Simulation summary

Cs2LiS4V in No. 70, +2.4% [010] uniaxial strain / DFT-PBEsol / harmonic average of the effective mass of holes over crystal directions: 2.127 m_0 / strain energy per atom: 0.782 meV/atom / uniaxial normal stress (compression negative): 0.395 GPa
C4GeSi3 in No. 156 / HSEsol / theoretical bandgap energy: 2.82 eV
NiO in R-3m, +1.8% shear strain between [1-100] and [0001] / DFT-PBEsol / largest on-site spin moment: 1.263 μ_B / strain energy per atom: 0.906 meV/atom / tangential stress: 1.852 GPa [experimental value: unstrained NiO (rhombohedral, R-3m): ordered moment 2 μB (for Ni, neutron diffraction)]
Ni4B3 in Pnma, +1.6% biaxial strain in the (010) plane / DFT-PBEsol / longest B bond length in the first coordination shell: 2.442 Å / strain along the (010) plane normal: -1.834 %
HgNi3O4 in No. 223 / DFT-r2SCAN / formation energy from the elements: -0.72 eV per atom
O6Pb2TiZr in No. 160, -3% [0001] uniaxial strain / AM05 / theoretical min. direct gap: 2.558 eV
BaO6SrZr2 in No. 25, (001) biaxial strain, ε = -1.5% / DFT-r2SCAN / atomic volume: 14.3 Å³ per atom
GaIn3SSe3 in No. 156, (0001) biaxial strain, ε = +2.25% / r²SCAN+D4 / theoretical bandgap energy: 0.45 eV
AsSiTa in No. 129 / DFT-PBEsol / atomic volume: 15.8 Å³ per atom [experimental value: volume 16.03 Å³/atom (diffraction)]
CCdSSi in No. 156, -1% [0001] uniaxial strain / DFT-PBEsol / mean transverse normal strain: 0.228 %
AlGaNP in No. 156 / MACE-MPA-0+D3(BJ) (machine-learned potential) / bulk modulus: 93 GPa
GaInN2 in No. 123, cell parameters taken from ScInN2 / DFT-PBEsol / elastic stiffness constant C13: 105.8 GPa / elastic stiffness constant C33: 189.2 GPa / elastic stiffness constant C44: 131.1 GPa
C in No. 69, +1% [100] uniaxial strain / GFN1-xTB (tight binding) / strain energy per atom: 2.799 meV/atom / uniaxial normal stress (compression negative): 10.43 GPa
MoO10V2W in No. 81, -1% [100] uniaxial strain / LDA+U / total magnetic moment per atom: 0.14 μB per atom
Ag5BiS4Cl2 in Amm2 / DFT-PBE / atomic volume: 24.4 Å³ per atom
cubic O3PbZr / DFT-PBE / ν_VRH: 0.282 / longitudinal sound velocity vl (polycrystalline): 5.813 km s⁻¹ / aggregate shear-wave velocity VS: 3.200 km s⁻¹ / elastic-constant Debye temperature TD: 432.2 K
Al2Co in No. 65 / DFT (LDA) / atomic volume: 12.2 Å³ per atom
HfNTa in No. 157 / PET-OMAD-S (machine-learned potential) / elastic stiffness constant C44: 129.7 GPa / ν_VRH: 0.271 / longitudinal sound velocity vl (polycrystalline): 5.039 km s⁻¹ / aggregate shear-wave velocity VS: 2.823 km s⁻¹ / elastic-constant Debye temperature TD: 388.5 K
Pb4S5Sn in No. 139, at 4 GPa / DFT-PBE / atomic volume: 25.0 Å³ per atom
In2Ga3N5 in C2, -2% uniaxial strain along [010] / DFT (LDA) / theoretical min. direct gap: 0.650 eV [experimental value: In2Ga3N5 (alloy, P63mc): band gap 2.05 eV (film, optical transmission)]
delafossite-type CuN2Ta, (0001) biaxial strain, ε = +1.2% / DFT-r2SCAN / atomic volume: 12.6 Å³ per atom [experimental value: unstrained CuN2Ta (R-3m): volume 12.38 Å³/atom (293 K, diffraction)]
Ga2InN3 in No. 186, +2% [11-20] uniaxial strain / DFT-r2SCAN / atomic volume: 12.9 Å³ per atom
Al4SSe3 in No. 156, cell parameters taken from Ga4Se3S / DFT (LDA) / theoretical min. direct gap: 1.758 eV
C2NbTa in No. 227 / SevenNet-0 (machine-learned potential) / aggregate shear-wave velocity VS: 3.500 km s⁻¹ / elastic-constant Debye temperature TD: 518.7 K
HfSe6Ti2, 2D slab, +1.2% in-plane uniaxial strain perpendicular to the shortest lattice vector / HSEsol (remark: doubtful: the step to a band edge, which was taken from another method's bands, may not hold here) / theoretical bandgap energy: 0.21 eV
Al6NbTa in No. 12, (001) biaxial strain, ε = +1% / DFT-PBE / longest Al bond length in the first coordination shell: 2.917 Å / strain along the (001) plane normal: -0.545 %
MgPb6Se8Zn in No. 10 / MACE-MPA-0 (machine-learned potential) / atomic volume: 27.4 Å³ per atom
WMo3S3Se5 in P3m1, +1.6% biaxial strain in the (0001) plane / GFN1-xTB (tight binding) / theoretical min. direct gap: 0.715 eV
BaMoO2S in P4/mmm, on the lattice of SrMoO2S / WC / theoretical bandgap energy: 0.00 eV
Sb2SSeTe, sheet / DFT (LDA) (remark: doubtful) / ionisation energy: 5.13 eV
CaCu5-type Co5Y, (0001) biaxial strain, ε = -1% / DFT-PBEsol / atomic volume: 12.9 Å³ per atom [experimental value: unstrained Co5Y (P6/mmm): volume 14.02 Å³/atom (diffraction)]
LaO3Rh in No. 167 / WC / theoretical bandgap energy: 0.57 eV [experimental value: LaO3Rh (Pnma): band gap 1.35 eV]